At the optB88-vdW level, a neutral S monovacancy (VS) (next to 3 Mo) in hexagonal TiMoS4 (space group P-6m2) (24 atoms per supercell) shows a near-Fermi-level density of states (DOS, window half-width ≈ 0.4 eV) of 0.320 states/eV per atom.
According to GGA-PBE, Si incorporated on the Ga sublattice (SiGa) (site 1 of 2) in trigonal Ga2AlAs3 (space group P3m1) (1-in-8 replacement) has an energy of substitution of 1.25 eV.
According to GGA-PBEsol, rhombohedral Ge3C (space group R3m) has a near-Fermi-level density of states (DOS, window half-width ≈ 0.4 eV) of 0.164 states/eV per atom.
At the r2SCAN meta-GGA level, a neutral Si-on-Ir antisite (SiIr) in rhombohedral IrCo3Si4 (space group R3) (32 atoms per supercell) shows a computed HOMO-LUMO energy gap ΔE_HL of 0.000 eV.
At the DFT-LDA level, Sb incorporated on the Se sublattice (SbSe) in trigonal Mo2S3Se (space group P3m1) (1-in-4 replacement) (remark: doubtful) shows a total spin magnetic moment of the cell of 0.000 μ_B and a maximum atom-resolved spin moment of 0.000 μ_B.
At the r2SCAN meta-GGA level, Al substituting for Ga in YTi2Ga4 (space group I4/mmm) (1 in 16) shows a near-Fermi-level density of states (DOS, window half-width ≈ 0.4 eV) of 0.731 states/eV per atom.
According to rev-vdW-DF2, an atomically thin sheet of orthorhombic germanium monosulfide (2-layer stack) has an ionization potential of 5.11 eV. As measured, GeS (orthorhombic (GeS-type, Pnma)) has an ionisation energy of 5.7 eV (photoemission).
According to r2SCAN meta-GGA, tetragonal BaTeS2(1 0 0) (space group P-421m) (d_slab = 3.6 Å) has an ionization potential of 4.53 eV.
According to GGA-PBEsol, the (100) surface of Ga2AlAs2Sb (space group Pmn21) (8.2 Å film) has a mean NN distance of 2.480 Å, a height difference between the highest and lowest nuclei in the film of 6.980 Å and a minimum distance between any two atoms of 2.436 Å.
At the GGA-PBEsol level, the (100) surface of C54 TiSi2 (space group Fddd) (4.8 Å film) shows a surface formation energy of 2.21 J m-2.
According to GGA-PBE, orthorhombic SnGeSi6 (space group Amm2) has a mean interatomic distance between tin and its 4 nearest neighbouring atoms of 2.556 Å.
At the GGA-PBEsol level, Bi incorporated on the W sublattice (BiW) in trigonal WMoS2Te2 (space group P3m1) (1-in-4 replacement) (remark: doubtful: it includes the strain energy of another functional's geometry) shows an energy of substitution of 3.96 eV.
At the GGA-PBE level, trigonal InGaAlAs3(11-20) (space group P3m1) (d_slab = 8.2 Å) shows an electron affinity (EA) of 3.97 eV.
According to r2SCAN+SOC, the (11-20) surface of Ag3In (space group P-6m2) (4.6 Å film) has a computed energy gap of 0.00 eV.
At the DFT-LDA level, Sn substituting for P (site 4 of 7) in Ga3Al4P7 (space group R3m) (3.57% Sn) (remark: doubtful: the moment doesn't fit the electron count, so bands are partly filled on this k-mesh) shows a total spin magnetic moment of the cell of 0.555 μ_B and a maximum atom-resolved spin moment of 0.212 μ_B.
According to rev-vdW-DF2, a neutral O monovacancy (VO) in α-lead(II) oxide (32-atom host supercell, O-rich regime) has an energy of formation of 3.66 eV.
At the rSCAN level, antifluorite magnesium germanide(1 1 1) (d_slab = 14.8 Å) shows an electron affinity (EA) of 2.73 eV.
According to GGA-PBE, orthorhombic SnSiO4 (space group C2221) has a lattice parameter a of 7.433 Å, a lattice constant b of 7.442 Å and a c-axis lattice parameter of 7.575 Å.
According to GGA-PBEsol, S incorporated on the N sublattice (SN) (site 1 of 3) in hexagonal TaNb4N5 (space group P-6m2) (1-in-20 replacement) has a near-Fermi-level density of states (DOS, window half-width ≈ 0.4 eV) of 0.112 states/eV per atom.
At the PET-OMat-S (machine-learned potential) level, orthorhombic chromium tantalate(0 1 0) (space group Cmmm) (d_slab = 6.6 Å) shows a surface formation energy of 0.51 J m-2.
According to r2SCAN meta-GGA, a neutral O vacancy (site 5 of 6) in α-Bi2SeO5 (space group Aem2) (32-atom cell, from the pure elements) (remark: doubtful: it includes the strain energy of another functional's geometry) has an energy of formation of 2.53 eV.
At the r2SCAN meta-GGA level, cubic LiSc2Pt (space group Fm-3m) shows a lattice parameter a of 6.587 Å, a mass density of 6.784 g/cm3, a mean NN distance of 2.852 Å and a minimum distance between any two atoms of 2.852 Å.
At the GGA-PBEsol level, a neutral Pb monovacancy (VPb) (site 1 of 2) in trigonal PbGeC2 (space group P3m1) (32 atoms per supercell) shows a mean radial shift ⟨Δr⟩ of the defect's first neighbours (negative if inward) of -0.044 Å and a maximum host-atom displacement of 0.142 Å.
According to PET-MAD-S 1.6 (machine-learned potential), W incorporated on the Mo sublattice (WMo) in orthorhombic TiMoSi4 (space group F222) (1-in-6 replacement) has an energy of substitution of 0.49 eV.